Simulation summary

Q: What does DFT (PBE) give for α-quartz SiO2?
A: The calculated energy gap is 5.85 eV.
In experiments on it, the band gap is 9.0 eV (quartz, approximate).

Q: What does optB86b-vdW give for a sheet of Bi2OS2 (space group P4/nmm) (2 layers) (remark: doubtful: the k-points may have missed a band edge, or a crossing of bands)?
A: The calculated energy gap is 0.70 eV.
When bulk Bi2OS2 (tetragonal layered, CeOBiS2 type, P4/nmm) is measured, the band gap is 0.99 eV (powder, diffuse reflectance).